Calculated properties

PBEsol gives ordered Hf$_{0.75}$Zr$_{0.25}$ [Pmm2] (-2.4% biaxial strain in the (010) plane) a lattice constant a of 3.093 Å, a lattice constant b of 5.119 Å, a lattice constant c of 5.350 Å, a density of 12.28 g/cm³, a mean distance to the nearest neighbour of 3.084 Å and a shortest distance from Hf to its first shell of neighbours of 3.079 Å. PBE+U gives Li$_{2}$NbNi$_{3}$O$_{8}$ [P6$_{3}$mc] a lattice constant a of 5.870 Å and a lattice constant c of 9.632 Å. PBE+D3(BJ) predicts that AlB$_{7}$N$_{8}$ [P$\bar{6}$m2] has a lattice constant a of 5.185 Å, a lattice constant c of 6.664 Å, a density of 2.298 g/cm³ and a mean distance to the nearest neighbour of 1.475 Å. PBE predicts that CIn$_{2}$Pt$_{10}$S [Pmmm] (at 3 GPa) has a lattice constant a of 4.107 Å, a lattice constant b of 7.019 Å, a lattice constant c of 7.542 Å, a density of 16.99 g/cm³, a mean distance to the nearest neighbour of 2.487 Å and a shortest distance from In to its first shell of neighbours of 2.770 Å. PBE+U predicts that Gd3Cu3Sb4 [I-43d] has a lattice constant a of 9.671 Å. PBEsol predicts that Ru2GeSi [Pmn21] (-0.5% biaxial strain in the (001) plane) has a lattice constant a of 2.960 Å, a lattice constant b of 5.832 Å, a lattice constant c of 6.397 Å, a density of 9.110 g/cm³, a mean distance to the nearest neighbour of 2.449 Å and a shortest distance from Ru to its first shell of neighbours of 2.430 Å. PBEsol gives SnSi2O6 [C2] (+1.2% biaxial strain in the (100) plane) a lattice constant a of 9.118 Å, a lattice constant b of 4.929 Å, a lattice constant c of 5.755 Å, a density of 3.479 g/cm³, a mean distance to the nearest neighbour of 1.664 Å and a shortest distance from O to its first shell of neighbours of 1.626 Å. PBE gives ordered PtGe$_{0.5}$Si$_{0.5}$ [Pmma] (-1.5% biaxial strain in the (001) plane) a lattice constant a of 4.898 Å, a lattice constant b of 4.904 Å, a lattice constant c of 5.112 Å, a density of 13.28 g/cm³, a mean distance to the nearest neighbour of 2.525 Å and a shortest distance from Ge to its first shell of neighbours of 2.520 Å. PBE+D3(BJ) gives Al$_{2}$B$_{3}$Ga$_{3}$N$_{8}$ [Pmm2] a lattice constant a of 2.857 Å, a lattice constant b of 6.643 Å, a lattice constant c of 10.38 Å, a density of 3.436 g/cm³ and a mean distance to the nearest neighbour of 1.625 Å. PBE predicts that Cr$_{2}$Pd$_{21}$Ti$_{5}$ [P$\bar{3}$m1] has a lattice constant a of 5.551 Å and a lattice constant c of 15.81 Å. PBEsol gives BaO$_{6}$PbTi$_{2}$ [I4mm] a lattice constant a of 5.559 Å, a lattice constant c of 8.201 Å, a density of 7.028 g/cm³ and a mean distance to the nearest neighbour of 2.042 Å. PBE gives rock-salt titanium monocarbide [Fm$\bar{3}$m] a lattice constant a of 4.333 Å, a density of 4.890 g/cm³ and a mean distance to the nearest neighbour of 2.166 Å. As measured, it has a = 4.326 Å and a density of 4.93 g/cm³ (cubic, 293 K). PBE+D3(BJ) gives GeHfTe$_{4}$ [Cmc2$_{1}$] (+1.5% biaxial strain in the (010) plane) a lattice constant a of 4.020 Å, a lattice constant b of 15.39 Å, a lattice constant c of 11.04 Å, a density of 7.403 g/cm³, a mean distance to the nearest neighbour of 2.746 Å and a shortest distance from Hf to its first shell of neighbours of 2.813 Å. When GeHfTe4 (Cmc21) is measured, a = 3.979, b = 15.953, c = 10.973 Å (290 K, diffraction, on the paper's own axes). When unstrained GeHfTe4 (orthorhombic, Cmc21) is measured, the density is 7.35 g/cm³ (113 K, X-ray density). PBEsol predicts that ordered In$_{0.4}$Al$_{0.6}$As [C2] (-1% biaxial strain in the (001) plane) has a lattice constant a of 12.90 Å, a lattice constant b of 5.782 Å, a lattice constant c of 9.182 Å, a density of 4.635 g/cm³, a mean distance to the nearest neighbour of 2.482 Å and a shortest distance from As to its first shell of neighbours of 2.446 Å. rVV10 gives gallium(III) nitride [P6$_{3}$/mmc] (at 6 GPa) a lattice constant a of 3.200 Å, a lattice constant c of 6.258 Å, a density of 5.011 g/cm³, a mean distance to the nearest neighbour of 1.848 Å, a shortest distance from N to its first shell of neighbours of 1.848 Å and a longest distance from N to its first shell of neighbours of 1.848 Å. Experiment gives GaN (wurtzite, P63mc) at ambient pressure a density of 6.1 g/cm³ (300 K). rev-vdW-DF2 predicts that TiMoTe4 [P-3m1] (-3% biaxial strain in the (0001) plane) has a lattice constant a of 3.513 Å, a lattice constant c of 28.33 Å, a density of 7.175 g/cm³, a mean distance to the nearest neighbour of 2.741 Å, a shortest distance from Mo to its first shell of neighbours of 2.727 Å and a longest distance from Mo to its first shell of neighbours of 2.728 Å. PBEsol predicts that Au$_{2}$In$_{3}$PdSn$_{6}$ [Cm] has a lattice constant a of 23.66 Å, a lattice constant b of 4.346 Å, a lattice constant c of 5.805 Å, a density of 8.664 g/cm³, a mean distance to the nearest neighbour of 2.801 Å and a β of the conventional cell of 90.44 °. PBE gives GaAlN2 [P3m1] (-3% biaxial strain in the (0001) plane) a lattice constant a of 3.078 Å, a lattice constant c of 15.63 Å, a density of 4.846 g/cm³, a mean distance to the nearest neighbour of 1.898 Å, a shortest distance from Al to its first shell of neighbours of 1.883 Å and a longest distance from Al to its first shell of neighbours of 1.901 Å. PBE predicts that Ge$_{4}$MnSe$_{2}$Te$_{3}$ [I4mm] has a lattice constant a of 4.130 Å, a lattice constant c of 29.43 Å, a density of 5.863 g/cm³, a mean distance to the nearest neighbour of 2.791 Å, a shortest distance from Ge to its first shell of neighbours of 2.630 Å and a longest distance from Ge to its first shell of neighbours of 3.289 Å. PBE+U predicts that CoF$_{6}$GaK [Imma] has a lattice constant a of 7.219 Å, a lattice constant b of 7.412 Å and a lattice constant c of 10.49 Å. PBE predicts that Mg8S7Se [P3m1] (+1% uniaxial strain along [1-100]) has a lattice constant a of 4.082 Å, a lattice constant c of 26.34 Å, a density of 2.190 g/cm³, a mean distance to the nearest neighbour of 2.472 Å, a shortest distance from Mg to its first shell of neighbours of 2.461 Å and a longest distance from Mg to its first shell of neighbours of 2.596 Å. PBEsol predicts that Co2Pd2SiGe [P3m1] has a lattice constant a of 4.008 Å, a lattice constant c of 5.499 Å, a density of 9.363 g/cm³, a mean distance to the nearest neighbour of 2.389 Å, a shortest distance from Si to its first shell of neighbours of 2.315 Å and a longest distance from Si to its first shell of neighbours of 2.315 Å. PBEsol gives Co$_{4}$MoTi [F$\bar{4}$3m] a lattice constant a of 6.532 Å, a density of 9.047 g/cm³ and a mean distance to the nearest neighbour of 2.436 Å. PBEsol gives LaZrCoAu [Amm2] a lattice constant a of 4.407 Å, a lattice constant b of 3.698 Å, a lattice constant c of 10.09 Å, a density of 9.811 g/cm³ and a mean distance to the nearest neighbour of 2.614 Å.